First-principles data

ScGaAlN₃ [I4mm, No. 107] by HSE06 → calculated band gap 1.96 eV
Sc₂Te₂Se [Cc, No. 9], shear strain of +1.5% between the [010] and [001] directions by GW (G0W0 from HSE06) → calculated band gap 1.55 eV
TiAuIn [F-43m], +3% biaxial strain in the (001) plane, other dimensions held by r2SCAN0 → calculated band gap 1.38 eV
RbClF [I4/mmm] by WC → calculated band gap 2.86 eV
Pd₃Pt [I4/mmm, No. 139] by HSE06 → calculated band gap 0.00 eV
CuHg2InTeS3 [P1] by HSE06 → calculated band gap 0.66 eV
ordered Cd₀.₇₅Hg₀.₂₅S₀.₂₅Te₀.₇₅ [Pm, No. 6] by evGW0@r2SCAN → calculated band gap 0.82 eV
TiVMoTe₆ [Cm, No. 8] by BEEF-vdW → calculated band gap 0.00 eV
ScAgF₄ [P4/mmm, No. 123] by WC → calculated band gap 2.45 eV
Sr₂CuInO₃Se [P4/nmm, No. 129] by HISS+SOC → calculated band gap 2.18 eV [lab value: band gap 1.88 eV (powder, diffuse reflectance)]
NaCdP [F4̄3m, No. 216], lattice parameters set to NaCdAs values by HSEsol → calculated band gap 0.55 eV
YSeO₃F [P2₁/m, No. 11], +0.75% uniaxial strain parallel to [100] by GW (G0W0 from r2SCAN) → calculated band gap 6.62 eV